HSE06 hybrid DFT gives Ba16W7PoO40 (space group No. 8) a heat of formation of -2.62 eV per atom.
r2SCAN meta-GGA predicts that Ni2Pd3Be3 (space group No. 123) has a V/N of 10.9 A^3/atom.
r2SCAN meta-GGA gives a Na22Sb7S31(0 1 0) slab (space group No. 3) (remark: may be polar) a surface energy σ of 0.25 J m-2.
r2SCAN meta-GGA predicts that MgSc2NbN4 (space group No. 65) has a heat of formation of -1.72 eV per atom.
r2SCAN meta-GGA gives a Mn3Ga4(3 1 -1) slab (space group No. 12) a surface energy σ of 1.12 J m-2.
r2SCAN meta-GGA predicts that TiMoAl6 (space group Cmmm) has a net magnetic moment μ of 0.00 μB/atom.
r²SCAN+U+rVV10 predicts that spinel lithium orthomolybdate has a shear modulus of elasticity of 42.8 GPa and an E of 108 GPa.
r2SCAN meta-GGA gives Ba2CrS4 (space group No. 62) a heat of formation of -1.76 eV per atom.
r2SCAN meta-GGA gives a neutral Ni vacancy in NiPt2Si3 (space group Pnma) (Ni-rich) a formation energy of 1.82 eV.
the study of a defect (r²SCAN, against HSE06's band edges) gives interstitial H in ilmenite-type CuVO3 (space group R-3) a defect formation energy for a midgap Fermi level, minimized over the allowed atomic chemical potentials of 0.88 eV.
r2SCAN meta-GGA predicts that an IrPd12Pt12Cu7(1 1 1) slab (space group No. 221) (slab: large) has an adsorption energy of H2O calculated with the r²SCAN functional of -0.75 eV, an adsorption energy of NH3 calculated with the r²SCAN functional of -1.61 eV and an adsorption energy of H2O relative to that of NH3 at the r²SCAN level of 0.86 eV.
G0W0 from r²SCAN (with r²SCAN's spin-orbit coupling added) predicts that ZnInAlSnN4 (space group No. 7) has a calculated spin-orbit-corrected G0W0 minimum direct gap of 2.25 eV and a lowest direct bandgap relative to the fundamental bandgap (one-shot GW with spin-orbit interaction) of 0.00 eV.
r2SCAN meta-GGA predicts that VCoSn4 (space group No. 125) has a shear modulus of elasticity of 54 GPa and an E of 135 GPa.
r2SCAN meta-GGA gives Al4Ge3O12 (space group No. 23) a V/N of 9.7 A^3/atom.
r²SCANh predicts that Ag8Cu8Al15SbS32 (space group No. 81) has a calculated energy gap of 2.07 eV.
r2SCAN meta-GGA gives Mg4TiNbRh4 (space group Cmmm) a V/N of 16.4 A^3/atom.
HSE06 hybrid DFT gives tetragonal CsAuI3 perovskite (space group No. 139) a calculated minimum direct band gap of 0.80 eV and a calculated electronic band gap Eg with SOC included of 0.73 eV. Experiment gives it a band gap of 1.31 eV (mixed-valence double perovskite, direct) and a band gap of 1.06 eV (powder, optical absorption edge).
r²SCAN+rVV10 gives ZrCu2As2 (space group No. 164) a calculated energy gap of 0.00 eV.
HSE06 hybrid DFT gives ScF2 (scandium(II) fluoride) (space group No. 14) a calculated minimum direct band gap of 1.61 eV.
r²SCAN+rVV10 predicts that the (-212) surface of Pb7SnTe8 (space group P-1) has a surface energy σ of 0.32 J m-2.
r²SCAN+rVV10 predicts that Y5Ge4Se14 (space group No. 1) has a heat of formation of -1.28 eV per atom.
HSE06 hybrid DFT predicts that Mg3ZnO4 (space group I4/mmm) (carriers: holes) (remark: or more) has a mh* in the heaviest direction (HSE06) of 50 m_e.
HSE06, with the vacuum from r²SCAN+rVV10 predicts that an Ag2Nb3O7F3(0 1 0) slab (space group No. 9) has an EA (HSE06, most stable surface) of 5.20 eV.
r²SCAN+rVV10 gives TiSnWO7 (space group No. 14) a density ρ of 6.67 g/cm^3, an E_hull (compound itself excluded from the hull) of 55 meV atom⁻¹ and a crystal binding energy relative to isolated atoms of 6.15 eV per atom.
r²SCAN+rVV10 predicts that KCr2Te4 (space group No. 166) has an interlayer slip barrier per unit area of 6.00 meV Å⁻² and a sliding barrier ΔE_slide (larger value if there are two inequivalent gaps) of 6.00 meV Å⁻².
r2SCAN meta-GGA gives Hf3Si2C (space group No. 65) a V/N of 15.7 A^3/atom.
r²SCAN+rVV10 predicts that Cs2Be17NiHf18SnTe17 (space group No. 5) has a bulk modulus B of 31 GPa.
r2SCAN meta-GGA predicts that Zr6ON6 (space group R3m) has a heat of formation of -2.03 eV per atom.
HSE06 hybrid DFT predicts that Mg15CdO16 (space group No. 65) has a net magnetic moment μ of 0.00 μB/atom.
r2SCAN meta-GGA gives BaIrTe3 (space group Pnma) a density ρ of 7.71 g/cm^3, an E_hull (compound itself excluded from the hull) of 144 meV atom⁻¹, a crystal binding energy relative to isolated atoms of 4.11 eV per atom and a density of states at the Fermi energy of 0.59 per eV per atom.
r2SCAN meta-GGA predicts that Ta5W17GeAs (space group No. 107) has an area-weighted mean surface energy from the Wulff construction of 0.80 J m-2, a percentage area of the main crystallographic form in the equilibrium habit of 82 %, a particle flatness (Wulff model) of 8.85, an elongation of the Wulff shape of 1 and a sphericity of the Wulff shape of 0.47.
r2SCAN meta-GGA predicts that Ti7Nb3MoB12C5 (space group No. 160) has a net magnetic moment μ of 0.00 μB/atom.